Calculated properties

Measurements on Sr3GaSb3 (P21/c) find a volume of 33.64 Å³/atom (diffraction). Sr3GaSb3 (Cmce) was studied in r2SCAN+rVV10, where its V/N equals 33.8 Å^3/atom.
Sr5Al5Sb (P-6m2) was studied in r²SCAN, where its V_zz(Sb) equals -2.81 ×10²¹ V/m², its η_Q(Sb) equals 0.00, its unsigned quadrupole coupling constant (QCC) of Sb equals 36.8 MHz and its Sb NQR frequency ν_NQR (highest line) equals 11.1 MHz.
NaNdCu2F8 (#97) was studied in HSE (remark: 4f moments left out), where its max. abs. magnetic moment per Cu atom (within atomic spheres) equals 0.81 Bohr magnetons.
Within r2SCAN+rVV10, TlNpSnCl6 (P-31c) is found to have a Np spin moment magnitude (with SOC) of 3.56 Bohr magnetons.